Computed values

Formula	Space group	Case	Method	Remark	Result	expt.
rhombohedral Zn2Au2Pd	R-3m	-	PET-OMat-S (machine-learned potential)	-	average volume per atom 16.0 Å^3/atom	-
rhombohedral CdZnCsBO3Cl2	R3	at 0.5 GPa	HSE06	-	average volume per atom 24.8 Å^3/atom	-
trigonal PtSn2S3Se3	P3m1	-	rev-vdW-DF2	doubtful: the gap is so narrow that the bands may be crossed or inverted	theoretical band gap E_g 0.03 eV	-
δ-SnAu	P63/mmc	-1.5% uniaxial strain along [0001]	r2SCAN	-	average volume per atom 22.8 Å^3/atom	unstrained SnAu (P63/mmc): volume = 22.35 Å³/atom (diffraction)